Q: What does r2SCAN meta-GGA give for Al5Co4Si (space group P3m1)?
A: The bulk modulus is 153 GPa.

Q: What does r2SCAN meta-GGA give for GeO5Se (space group C2/c)?
A: The volume is 12.1 Å³/atom.

Q: What does DD-r²SCANH with spin-orbit coupling give for TlBO3 (space group Pnma)?
A: The excess of the least direct gap over the band gap by DD-r2SCANH is 0.24 eV.

Q: What does r2SCAN meta-GGA give for ReB3O8 (space group Amm2)?
A: The formation energy is -2.16 eV/atom.

Task: estimate the r2SCAN meta-GGA result for Cs5In(CN2)3 (space group P1).
Answer: shear modulus 5 GPa and Young's modulus 15 GPa

Task: estimate the r2SCAN meta-GGA result for Tl2Cu2Nb3 (space group P4/mmm).
Answer: density 10.04 g/cm³, energy above competing phases 131 meV/atom, cohesive energy 4.34 eV/atom and states at Fermi level 0.58 per eV per atom

Q: What does DFT (PBEsol) give for UZnO4 (space group R-3m)?
A: The magnetic moment is 0.00 μB/atom.

Q: What does r2SCAN meta-GGA give for TiB3O6 (space group Pnma)?
A: The density is 2.49 g/cm³, the energy above competing phases is 41 meV/atom and the cohesive energy is 6.71 eV/atom.

Q: What does QSGW with the vertex give for Mg2Li4SiTe2 (space group P-3m1)?
A: The band gap by QSGW with the vertex is 1.66 eV and the least direct gap by QSGW with the vertex is 2.55 eV.

Q: What does HSE06 hybrid DFT give for Y2ReO6 (space group P42/mnm)?
A: The calculated band gap is 1.61 eV.

Q: What does r2SCAN meta-GGA give for the (0001) facet of Re5WZr3 (space group R-3)?
A: The surface energy is 2.94 J/m2.

Q: What does r²SCAN+rVV10 give for BiCa4PO (space group P4/nmm) (non-spin-polarized)?
A: The density is 4.13 g/cm³ and the cohesive energy is 4.38 eV/atom.

Task: estimate the r2SCAN meta-GGA result for the (110) facet of Pt2Ca3 (space group P4/mbm).
Answer: work function 2.80 eV

Task: estimate the r2SCAN meta-GGA result for BiSnW13Ta3 (space group I4mm).
Answer: calculated band gap 0.00 eV

Q: What does r2SCAN meta-GGA give for the (100) facet of Al2CaO4 (space group P2_1/c)?
A: The surface energy is 1.35 J/m2.

Q: What does r2SCAN meta-GGA give for the (0001) facet of Y2CF2 (space group P-3m1)?
A: The ionization potential is 4.06 eV.

Q: What does r2SCAN meta-GGA give for the (212) surface of Li13Zn11N12 (space group P1)?
A: The surface energy is 0.92 J/m2.

Q: What does r2SCAN meta-GGA give for the (103) facet of Be2LiBO4 (space group I-42m)?
A: The surface energy is 1.50 J/m2.

Q: What does r²SCAN+rVV10 give for PaOF3 (space group R-3c)?
A: The formation energy is -4.02 eV/atom.

Q: What does r²SCANh give for Ga6In7Ag14TlO28 (space group P-3)?
A: The calculated band gap with spin-orbit coupling is 1.47 eV, the density is 7.42 g/cm³ and the energy above competing phases is 42 meV/atom.

Q: What does HSE06 hybrid DFT give for W9TeO30 (space group P2_1/m)?
A: The calculated band gap with spin-orbit coupling is 2.18 eV, the density is 6.85 g/cm³ and the energy above competing phases is 16 meV/atom.

Task: estimate the r2SCAN meta-GGA result for Ni2Co3La (space group P6/mmm).
Answer: volume 14.3 Å³/atom

Task: estimate the DFT (PBEsol) result for Ga2HgPt6Mg3 (space group I4/mmm).
Answer: volume 15.3 Å³/atom

Task: estimate the r2SCAN meta-GGA result for Dy2Si9B36C (space group Cm).
Answer: volume 10.1 Å³/atom

Q: What does DD-r²SCANH with spin-orbit coupling give for Zr2Sb2O7 (space group C2/c)?
A: The excess of the least direct gap over the band gap by DD-r2SCANH is 0.05 eV.

Task: estimate the r²SCAN+rVV10 result for MnBrCl (space group Pmmn).
Answer: formation energy -1.37 eV/atom

Task: estimate the r2SCAN meta-GGA result for Ti5Si4 (space group Pnma).
Answer: volume 15.1 Å³/atom

Task: estimate the r2SCAN meta-GGA result for CaNb2Se4 (space group Pbcn).
Answer: density 5.66 g/cm³, energy above competing phases 47 meV/atom and cohesive energy 4.94 eV/atom

Task: estimate the r2SCAN meta-GGA result for Sn6ScBiO16 (space group C2/m).
Answer: shear modulus 89 GPa and Young's modulus 232 GPa

Measurements on Cu3SbS3 (P21/c) find a formation enthalpy of -219 kJ/mol (powder, 298 K, EMF with a Cu+ solid electrolyte).
Q: What does HSE06+D3 give for Cu3SbS3 (space group Pnma)?
A: The formation energy is -0.28 eV/atom.

Task: estimate the HSE06 hybrid DFT result for TaLi3O4 (space group I-43m).
Answer: magnetic moment 0.00 μB/atom

Experimentally, TiO2 (rutile, P42/mnm) has a mean surface energy of 2.2 J/m² (calorimetry).
Q: What does r2SCAN meta-GGA give for the (100) facet of TiO2 (space group Pm-3m)?
A: The surface energy is 0.77 J/m2.